ordered Hg0.5Zn0.5S in Pmn21, (1 0 0)-oriented surface, slab thickness = 9.8 Å; DFT-LDA; ionization potential: 6.01 eV
SnInMg2Sr in I4mm; PET-MAD-S 1.6 (machine-learned potential); shear modulus (Hill average): 26.42 GPa; Young's modulus (Hill average): 64.31 GPa; elastic constant C11: 69.90 GPa; elastic constant C12: 16.73 GPa; elastic constant C13: 22.31 GPa; elastic constant C33: 79.88 GPa
Ga4NP2As in Cm, Si at the N position, site fraction 1/4; DFT (PBEsol); theoretical gap between filled and empty levels: 0.000 eV
Y4Ba3O9 in R3, Eu at the Y position (site 2 of 4), site fraction 1/8; DFT (PBEsol); net spin moment of the cell: 6 μB; largest spin moment on one atom: 6.006 μB
ZnLaC in C2/m, Ni at the Zn position, site fraction 1/8; r2SCAN meta-GGA; substitution energy: 0.40 eV
TlBaAs in P3m1, Cd at the Tl position, site fraction 1/9; DFT (PBEsol); theoretical gap between filled and empty levels: 0.000 eV
La2CoSi in R3m, (11-20) surface, 4.0 Å film; r2SCAN meta-GGA; theoretical band gap: 0.00 eV
Mg3N2 in Ia-3, Ge substituting for Mg, 1 in 24; HSE06 hybrid DFT; theoretical widest gap near the Fermi level: 1.163 eV; theoretical gap between filled and empty levels: 1.085 eV [lab value: undoped Mg3N2 (anti-bixbyite, Ia-3): band gap = 2.8 eV]
Pt4La2Mg3Ca in C222; SCAN+rVV10; density of states within about 0.4 eV of the Fermi level: 0.494 states/eV per atom; energy of mixing from Mg2LaPt2 and Ca2LaPt2 in the I4/mmm structure: 14.85 meV/atom
Hf3Te in P1, Se at the Te position, site fraction 1/8; DFT (PBEsol); density of states within about 0.4 eV of the Fermi level: 0.677 states/eV per atom
Ni2SrF6 in P-31m, (11-20)-oriented surface, slab thickness = 5.2 Å; SevenNet-0 (machine-learned potential); surface energy: 0.55 J/m2
Y3PSb2 in I4/mmm, (1 0 0)-oriented surface, slab thickness = 10.5 Å; HLE17 (remark: doubtful); density of states within about 0.2 eV of the Fermi level: 0.296 states/eV per atom
FeTaSi in Pnma, (1 0 0)-oriented surface, slab thickness = 12.2 Å; r2SCAN+rVV10 (remark: doubtful); magnetic moment: 0.32 μB/atom
GaNa4I5 in C2/m; DFT (PBEsol); theoretical smallest direct gap: 3.062 eV
VLaO4 in I41/a, (0 0 1)-oriented surface, slab thickness = 11.9 Å; DFT (PBEsol); theoretical band gap: 2.94 eV [lab value: bulk VLaO4 (monoclinic monazite, P21/c): band gap = 3.5 eV (powder)]
InNiCoHf in F-43m, (1 1 0)-oriented surface, slab thickness = 8.7 Å; HSE06 hybrid DFT; theoretical band gap: 0.00 eV